| Compound | Space group | Case | Method | Result | experiment |
|---|---|---|---|---|---|
| NaAgCl2 (sodium silver chloride) | #123 | - | MACE-MPA-0+D3(BJ) (machine-learned potential) | C44 9.51 GPa; Voigt-Reuss-Hill Poisson ratio ν_VRH 0.346; polycrystalline longitudinal sound velocity 3.658 km/s; polycrystalline transverse sound velocity 1.777 km/s; Debye temperature from elastic constants 214.2 K | - |
| rutile ruthenium(IV) oxide | - | under uniaxial strain of +1% in the [001] direction | PET-MAD-S 1.6 (machine-learned potential) | lowest q = 0 optical phonon frequency ν_opt (minus sign if imaginary) 175.8 cm⁻¹ | - |
| In7N5As2 | #160 | - | DFT-PBE | average DOS within approximately ±0.4 eV of the Fermi level 0.123 states/eV per atom | - |
| KLaHf2O6 | Amm2 | started as Cm | HSE06@PBE | theoretical minimum direct band gap 5.878 eV | - |
| TiSi2GeO8 | #2 | - | GW (G0W0@PBE) | theoretical bandgap energy 3.84 eV | - |
| SnSi5Ge6 | #25 | - | SevenNet-0 (machine-learned potential) | Debye temperature from elastic constants 289.4 K | - |
| alpha-Ga2O3 | R-3c | -1.5% biaxial strain in the (0001) plane | HSE06@PBE | theoretical bandgap energy 4.64 eV | unstrained Ga2O3 (α, corundum, R-3c): band gap = 5.1 eV |
| B1 silicon carbide | - | +3% (001) biaxial strain | DFT-PBE | average DOS within approximately ±0.2 eV of the Fermi level 0.152 states/eV per atom; mean magnitude of the group velocity on the Fermi surface 5.346 10⁵ m/s; strain energy 17.55 meV atom⁻¹; average in-plane stress (tensile positive) 10.40 GPa | - |
| delafossite copper indium oxide | #166 | - | DFT-PBEsol | a-axis lattice constant 3.309 angstrom; c-axis lattice parameter 17.26 angstrom; D_calc 6.404 g cm⁻³; mean nearest-neighbour (NN) spacing 1.910 angstrom | a = 3.292, c = 17.388 Å (delafossite) |
| Na2K2PBr | #99 | - | DFT-PBE | mean atomic volume 31.7 Å3/atom | - |
| GeSi7 | #6 | - | DFT (r2SCAN) | theoretical bandgap energy 0.51 eV | - |
| NiAs2O6 | #162 | - | r2SCAN+rVV10 | max. atomic spin moment m_s 1.728 μB | ordered moment = 2.11 μB (for Ni) |